First-principles data

At the HSE06 level, monoclinic Zn4HfGeO8 in #12 shows a theoretical band gap of 3.2 eV. At the HSE06 level, Mg6STeSe4 in C2/m shows a theoretical band gap of 2.2 eV. At the DD-r²SCANH level, monoclinic Sr8Te3SeH8 in #12 shows a theoretical band gap of 3.1 eV. According to WC, PbTiO3 in R3m (on the lattice of PbHfO3) has a theoretical band gap of 2.7 eV. At the HSE06 level, rhombohedral Ga3Al5P7As in #160 (+1.5% equibiaxial strain in (0001), other strain components zero) shows a theoretical band gap of 2.2 eV. At the HSE06+D3(BJ) level, monoclinic C20H14N2S6 in #14 (external pressure of 1.5 GPa) shows a theoretical band gap of 1.5 eV. According to CAM-B3LYP, monoclinic Li2TlGaSe4 in #5 has a theoretical band gap of 4.8 eV. According to HSE06, orthorhombic ordered MgSe0.5S0.5 in #26 has a theoretical band gap of 4.0 eV. According to r²SCAN, tetragonal CrZr2NbN4 in #119 (ferromagnetic (110) planes stacked antiferromagnetically) has a theoretical band gap of 0.0 eV. According to LDA, hexagonal LaFe3Ge2 in #194 (spin polarization neglected) has a theoretical band gap of 0.0 eV. At the GGA-PBEsol level, Hg4SiGe3 in R3m shows a theoretical band gap of 0.0 eV. According to vdW-DF-C09, InSb in R3m (on the lattice of BiSb) has a theoretical band gap of 0.0 eV. As measured, unstrained InSb (zinc blende, F-43m) has a band gap of 0.17 eV (300 K, FTIR transmittance).